Computed values

| Compound | Symmetry | System | experiment | Theory | Result |
|---|---|---|---|---|---|
| SnGeSeTe | R3m | +2.25% shear strain between [0001] and [1-100] | - | PBE | mean distance to the closest neighbouring atom 2.862 Å; shortest bond length from Te to its first coordination sphere 2.864 Å; first-shell Te bond distance (max.) 2.892 Å |
| O$_3$SiZn | No. 72 | (001) plane strained biaxially by -1.5% | unstrained O3SiZn (C2/c): volume 11.05 Å³/atom (diffraction) | PBEsol | average volume per atom 13.7 Å^3/atom |
| Cs$_2$O$_{12}$SrV$_4$ | No. 123 | ε_[001] = -3%, uniaxial | - | GLLB-SC | reciprocal of the direction-averaged inverse hole effective mass 3.423 m0 |
| BrCrS | - | two-dimensional structure, in-plane uniaxial ε = +1.2%, ⊥ shortest lattice translation | - | PBEsol+U | largest local magnetic moment (spin contribution) 3.047 Bohr magnetons |